Calculated properties

| Formula | Space group | System | Functional | Remark | Cell volume per atom [Å³ per atom] | lab value |
|---|---|---|---|---|---|---|
| intermetallic Ti3Ru2Cu | P4/mmm | - | PBEsol | - | 14 | - |
| bcc tin | Im-3m | at 3 GPa | GFN1-xTB (tight binding) | - | 19 | Sn (I41/amd) at ambient pressure: volume = 27.05 Å³/atom (diffraction) |
| sulfur (S) | P3221 | +1.5% biaxial strain in the (11-20) plane | LDA | doubtful: it relaxed to a cell whose proportions differ from the given one's by over 8% | 22 | unstrained S (Fddd): volume = 25.32 Å³/atom (diffraction) |
| F4HLi5 | R-3m | +1.5% biaxial strain in the (0001) plane | r2SCAN | - | 8 | - |
| intermetallic SrAu2Ga2 | P4/nmm | - | PBEsol | - | 21 | - |
| NaBe2Zn2P3 | R-3m | R-3m order with 100% unlike pairs | r2SCAN | - | 17 | - |
| SnHg3Se4 (tin mercury selenide) | I-42m | - | MACE-MPA-0 (machine-learned potential) | - | 33 | - |
| intermetallic HfCuPb | Pnma | -2% biaxial strain in the (100) plane | r2SCAN | - | 19 | - |